Task: estimate the PBEsol result for Al2 Cu1 Ni1 Pt1 (space group P3m1, trigonal).
Answer: a-axis lattice constant 4.057 angstrom and c lattice constant 5.010 angstrom

Q: What does PBEsol give for Se5 Te1 (space group P1, triclinic)?
A: The a-axis lattice constant is 4.093 angstrom, the b-axis lattice constant is 6.643 angstrom and the c lattice constant is 6.661 angstrom.

Task: estimate the PBE result for P substituting for Si in 3C-SiC (space group F-43m) (1 in 27).
Answer: a-axis lattice constant 4.372 angstrom, mean dopant-site bond length (CN = 4) 1.835 angstrom and relative variation of the volume per atom -0.515 %

Task: estimate the PBEsol result for Cu2 Ni2 Ru1 (space group C2/m, monoclinic).
Answer: a-axis lattice constant 7.950 angstrom, b-axis lattice constant 3.547 angstrom, c lattice constant 5.660 angstrom, ρ 10.01 g/cm^3, average nearest-neighbour interatomic distance 2.491 angstrom and lattice parameter β (conventional cell) 134.1 degrees

Experimentally, NiSi (Pnma) has a = 5.173, b = 3.338, c = 5.605 Å (diffraction, on the paper's own axes).
Q: What does PBE give for MnP-type NiSi (space group Pnma)?
A: The a-axis lattice constant is 5.158 angstrom, the b-axis lattice constant is 3.384 angstrom and the c lattice constant is 5.599 angstrom.

Task: estimate the PBE result for a substitutional iodine impurity at the tellurium site (I_Te) in Pb1 S1 Sn1 Te1 (space group R3m, rhombohedral) (1/7 substitution).
Answer: a-axis lattice constant 4.410 angstrom, c lattice constant 21.67 angstrom, mean dopant-site bond length (CN = 6) 3.398 angstrom and relative variation of the volume per atom 1.292 %

Q: What does PBEsol give for strontium hydride fluoride (SrHF) (space group I-4m2, tetragonal) (+0.75% biaxial strain in the (001) plane)?
A: The a-axis lattice constant is 4.112 angstrom and the c lattice constant is 5.729 angstrom.

Q: What does rev-vdW-DF2 give for Ge2 S5 Sb1 Sc1 (space group P3m1, trigonal)?
A: The a-axis lattice constant is 3.808 angstrom, the c lattice constant is 15.31 angstrom, the ρ is 4.080 g/cm^3, the average nearest-neighbour interatomic distance is 2.627 angstrom and the avg. interlayer spacing is 15.31 angstrom.

Experimentally, CaFe2As2 (I4/mmm) has a = 3.872, c = 11.73 Å (tetragonal, 297 K).
Q: What does PBEsol give for collapsed tetragonal CaFe2As2 (space group I4/mmm)?
A: The a-axis lattice constant is 3.936 angstrom and the c lattice constant is 10.20 angstrom.

Experimentally, MoAlB (Cmcm) has a = 3.21, b = 13.98, c = 3.1 Å (polycrystal, XRD, on the paper's own axes).
Task: estimate the r2SCAN result for MoAlB MAB phase (space group Cmcm).
Answer: a-axis lattice constant 3.206 angstrom, b-axis lattice constant 13.97 angstrom and c lattice constant 3.098 angstrom

Task: estimate the PBE result for a substitutional indium impurity at the hafnium site (In_Hf) in zinc-blende hafnium carbide (1/16 substitution).
Answer: a-axis lattice constant 5.046 angstrom, mean dopant-site bond length (CN = 4) 2.300 angstrom and relative variation of the volume per atom 0.344 %

Task: estimate the PBEsol result for F substituting for O in tetragonal BaO2 (space group I4/mmm) (25% F).
Answer: a-axis lattice constant 3.738 angstrom, mean nearest-neighbor distance dNN of the dopant site 2.135 angstrom and relative variation of the volume per atom 3.815 %

Task: estimate the PBEsol result for Co3 Mo1 Rh3 Ti1 (space group P4mm, tetragonal).
Answer: a-axis lattice constant 3.686 angstrom and c lattice constant 7.330 angstrom

Q: What does PBE+D3(BJ) give for a substitutional chlorine impurity at the selenium site (Cl_Se) (site 4 of 5) in Mo4 S2 Se5 Te1 (space group P3m1, trigonal) (doped with 6.67% chlorine)?
A: The a-axis lattice constant is 3.265 angstrom, the c lattice constant is 25.26 angstrom, the mean dopant-site bond length (CN = 3) is 2.502 angstrom and the relative variation of the volume per atom is -0.403 %.

Task: estimate the PBEsol result for SnSiGe2 (space group R3m).
Answer: a-axis lattice constant 4.121 angstrom, c lattice constant 20.26 angstrom, ρ 4.882 g/cm^3, average nearest-neighbour interatomic distance 2.464 angstrom and closest contact distance among atoms other than hydrogen 2.396 angstrom

Q: What does PBEsol give for MgCdZn2O4 (space group P3m1)?
A: The a-axis lattice constant is 3.311 angstrom, the c lattice constant is 10.81 angstrom, the ρ is 5.364 g/cm^3, the average nearest-neighbour interatomic distance is 1.989 angstrom and the minimum atomic pair distance r_min is 1.948 angstrom.

Task: estimate the rVV10 result for a substitutional bismuth impurity at the tellurium site (Bi_Te) (site 3 of 4) in ordered W0.5Mo0.5Te2 (space group P-3m1, trigonal) (1/24 substitution).
Answer: a-axis lattice constant 3.595 angstrom, c lattice constant 28.52 angstrom, mean dopant-site bond length (CN = 3) 2.914 angstrom and relative variation of the volume per atom -0.033 %

When Ta2O5 (phase not stated) is measured, the density is 7.8 g/cm³.
Q: What does PBE give for Ta2O5 (space group Pmmn)?
A: The a-axis lattice constant is 3.864 angstrom, the b-axis lattice constant is 13.11 angstrom, the c lattice constant is 3.909 angstrom, the ρ is 7.414 g/cm^3, the average nearest-neighbour interatomic distance is 1.912 angstrom and the minimum atomic pair distance r_min is 1.866 angstrom.

Task: estimate the PBE+D3(BJ) result for In3GaSe4 (space group P3m1) (under -2% of biaxial strain in the (0001) plane).
Answer: a-axis lattice constant 3.883 angstrom and c lattice constant 16.73 angstrom

Task: estimate the PBE+D3(BJ) result for a substitutional scandium impurity at the tin site (Sc_Sn) (site 3 of 3) in S4 Se4 Sn3 Ti1 (space group P3m1, trigonal) (1/12 substitution).
Answer: a-axis lattice constant 3.684 angstrom, c lattice constant 23.25 angstrom, mean dopant-site bond length (CN = 6) 2.635 angstrom and relative variation of the volume per atom -1.121 %

When TiSe2 (P-3m1) is measured, a = 3.535 Å (CdI2 type).
Q: What does PBE+D3(BJ) give for 1T-titanium diselenide (space group P-3m1, trigonal)?
A: The a-axis lattice constant is 3.482 angstrom and the c lattice constant is 5.867 angstrom.

Q: What does PBEsol give for ordered Hf0.5Ti0.5O2 (space group Pmn21, orthorhombic)?
A: The a-axis lattice constant is 3.891 angstrom, the b-axis lattice constant is 6.222 angstrom and the c lattice constant is 9.234 angstrom.

Task: estimate the LDA result for Co1 Mn1 Ni2 (space group Pmmm, orthorhombic) (remark: not the ground state).
Answer: a-axis lattice constant 2.387 angstrom, b-axis lattice constant 3.527 angstrom, c lattice constant 4.811 angstrom, ρ 9.480 g/cm^3, average nearest-neighbour interatomic distance 2.387 angstrom and minimum atomic pair distance r_min 2.386 angstrom

Experimentally, CuInS2 (I-42d) has a = 5.523, c = 11.133 Å (diffraction).
Task: estimate the PBEsol result for chalcopyrite copper indium sulfide.
Answer: a-axis lattice constant 5.488 angstrom and c lattice constant 11.04 angstrom

Task: estimate the r2SCAN+D3(BJ) result for Mo1 S2 Se2 W1 (space group P1, triclinic).
Answer: a-axis lattice constant 3.234 angstrom, b-axis lattice constant 5.598 angstrom and c lattice constant 13.14 angstrom

Task: estimate the PBEsol result for C1 N3 Ti8 (space group C222, orthorhombic).
Answer: a-axis lattice constant 5.843 angstrom, b-axis lattice constant 8.794 angstrom, c lattice constant 5.841 angstrom, ρ 4.835 g/cm^3, average nearest-neighbour interatomic distance 2.043 angstrom and average distance d_avg from Ti to the 3 nearest atoms 2.062 angstrom

Experimentally, YGa2 (P6/mmm) has a = 4.2, c = 4.1 Å.
Task: estimate the PBEsol result for YGa2 (space group P6/mmm).
Answer: a-axis lattice constant 4.191 angstrom and c lattice constant 4.011 angstrom

In experiments on CrSi2 (P6222), a = 4.42, c = 6.35 Å (C40).
Q: What does PBEsol give for hexagonal chromium disilicide?
A: The a-axis lattice constant is 4.367 angstrom and the c lattice constant is 6.315 angstrom.

In the lab, LiC6 (P6/mmm) shows a = 4.305 Å (X-ray powder diffraction).
Task: estimate the PBE result for stage-1 LiC6.
Answer: a-axis lattice constant 4.326 angstrom, c lattice constant 3.735 angstrom, ρ 2.167 g/cm^3, average nearest-neighbour interatomic distance 1.571 angstrom and minimum atomic pair distance r_min 1.440 angstrom

Q: What does PBEsol give for Ge1 Si1 Ta1 (space group P3212, trigonal)?
A: The a-axis lattice constant is 4.853 angstrom and the c lattice constant is 6.644 angstrom.

Q: What does PBE+D3(BJ) give for Hf3 S4 Se4 Zr1 (space group Pm, monoclinic)?
A: The a-axis lattice constant is 5.949 angstrom, the b-axis lattice constant is 3.670 angstrom, the c lattice constant is 12.69 angstrom, the ρ is 6.419 g/cm^3, the average nearest-neighbour interatomic distance is 2.583 angstrom and the lattice parameter β (conventional cell) is 90.20 degrees.

Task: estimate the PBEsol result for a substitutional phosphorus impurity at the oxygen site (P_O) in layered α-lithium aluminum oxide (-0.75% (0001) biaxial strain ({111} of the parent cubic lattice), 1 out of 14 replaced).
Answer: a-axis lattice constant 2.782 angstrom, c lattice constant 14.91 angstrom, mean dopant-site bond length (CN = 6) 2.253 angstrom and relative variation of the volume per atom 4.870 %